SrLa4NiS4 (Cmcm) by GGA-PBEsol → calculated energy band gap 0.00 eV
4Ha-Se2Ta by r²SCAN+rVV10 → exfoliation energy (E_exf) 22.4 meV/Å^2, non-dispersion part of the exfoliation energy 4.7 meV/Å^2
tetragonal GaGeHf4 (No. 97), (112) slab by r²SCAN → specific surface energy 2.07 J/m2
cubic HfRu2Sc (No. 225) by r²SCAN → volume 16.5 A^3/atom
Zr7NbNi8BAs7 (Pm) by GGA-PBEsol → ρ 8.29 g/cm3, energy relative to competing phases 42 meV per atom, density of states at the Fermi level 0.48 per eV per atom
CaSe (P63/mmc) by r²SCAN → shear modulus μ 35 GPa, elastic modulus (E) 85 GPa
orthorhombic BaClF (No. 62) by r²SCAN → shear modulus μ 23 GPa, elastic modulus (E) 59 GPa
orthorhombic Ba2BiSn2 (No. 65), (061) slab by r²SCAN+rVV10 (remark: perhaps lowered by a distortion) → specific surface energy 0.50 J/m2
triclinic MoO48Sn15TaZr7 (No. 1), (10-1) slab by r²SCAN → specific surface energy 1.22 J/m2
cubic InSi23 (No. 223) by r²SCAN → volume 22.2 A^3/atom
rhombohedral BBiS3 (No. 148) by HSE06+D3 → total magnetic moment per atom 0.00 μB per atom
orthorhombic K2O2 (No. 64) by r²SCAN → ρ 2.43 g/cm3, atomization energy per atom 3.03 eV atom⁻¹ [experiment: density = 2.4 g/cm³]
rhombohedral In15O56SbSn16 (No. 166) by r²SCAN → volume 12.2 A^3/atom
orthorhombic NiO3Te (No. 61) by r²SCAN+U → largest local moment 1.68 μB, spontaneous magnetization 0.00 T, magnetic energy difference ΔE = E_other − E_FM (lowest-energy other order) -11 meV per magnetic atom [experiment: NiO3Te (Pnma): ordered moment = 1.88 μB (for Ni, along b, 2.5 K, neutron powder diffraction)]
orthorhombic Al26LiTi13 (No. 47) by r²SCAN → ρ 3.51 g/cm3, energy relative to competing phases 28 meV per atom, atomization energy per atom 4.33 eV atom⁻¹, density of states at the Fermi level 0.35 per eV per atom
rhombohedral CInSnTi2 (No. 160) by r²SCAN → ρ 6.64 g/cm3, atomization energy per atom 5.13 eV atom⁻¹, density of states at the Fermi level 0.398 per eV per atom